| Compound | Symmetry | Case | Functional | Remark | Result | measured |
|---|---|---|---|---|---|---|
| InAl4P2As3 | R3m, rhombohedral | - | DFT (PBEsol) | - | computed smallest direct gap 1.128 eV | - |
| (100) IrPdSi2 surface | Pmn21, orthorhombic | 5.2-Å-thick slab | DFT (PBEsol) | - | mean distance to the nearest neighbour 2.353 Å; distance between the film's outermost nuclei 3.403 Å; shortest distance between two atoms 2.316 Å | - |
| WMoO4 | Cm, monoclinic | - | PET-OMat-S+D3(BJ) (machine-learned potential) | - | bulk modulus 103 GPa | - |
| LaMn2Ir2As12 | C2/m, monoclinic | - | DFT (PBE) | - | density of states within about 0.4 eV of the Fermi level 0.272 states/eV per atom; spin polarisation near the Fermi level -72.18 %; largest spin moment on one atom 0.659 μB | - |
| Mg3CdO4 | P3m1 | - | DFT (PBEsol) | doubtful: the cell and its end members may not have kept one structure | energy of mixing from CdO and MgO in the P63mc structure 30.57 meV/atom | - |
| rock-salt NaCl | Fm-3m | - | DFT (r2SCAN) | - | volume 21.9 Å³/atom | volume 22.43 Å³/atom (298 K, diffraction) |
| GaBi2AlO6 | R3, rhombohedral | - | SevenNet-l3i5 (machine-learned potential) | doubtful: the cell and its end members may not have kept one structure | energy of mixing from Bi3AlO6 and Ga3AlO6 in the R3 structure -50.20 meV/atom | - |
| Ga4Te3Se | P3m1, trigonal | Br_Te (site 2 of 3), 1-in-12 replacement | PBE+D3(BJ) | - | computed gap between filled and empty levels 0.000 eV | - |
| Al4P3N | - | sheet | RPBE | - | energy of formation -0.21 eV/atom | - |
| iron monoaluminide (FeAl) | - | (110)-oriented film, roughly 8 Å in thickness, outermost Al sites occupied by Co | DFT (PBEsol) | - | work function 5.01 eV | - |
| Fe6ZnHgC2 | Fm-3m, cubic | - | DFT (PBE) | - | density of states within about 0.4 eV of the Fermi level 0.931 states/eV per atom; spin polarisation near the Fermi level -44.30 %; largest spin moment on one atom 1.489 μB | - |
| Zr4C3N | Pm-3m, cubic | V_Zr^× (next to 4 C and 2 N), supercell of 32 atoms | DFT (PBEsol) | - | mean outward shift of the defect site's first shell of neighbours 0.107 Å; largest shift of a host atom 0.128 Å | - |